First-principles data

- Ba2YInSe5 (No. 36): RPBE lattice parameter along the a axis 4.350 angstrom, b lattice parameter 19.559 angstrom, unit-cell parameter c 13.708 angstrom [expt.: a = 4.252, b = 18.74, c = 13.271 Å (153 K, diffraction, on the paper's own axes)]
- antifluorite disodium selenide: optB86b-vdW enthalpy of formation -1.10 eV atom⁻¹ [expt.: formation enthalpy = -332.2 kJ/mol (powder, 298.15 K, aqueous solution calorimetry)]
- cubic Laves phase LaPt2: hybrid DFT (HSE06) lattice parameter along the a axis 7.804 angstrom [expt.: a = 7.755 Å (diffraction)]
- gadolinium orthoaluminate perovskite (No. 62): DFT (PBE) C33 352 GPa, C44 129 GPa, C66 144 GPa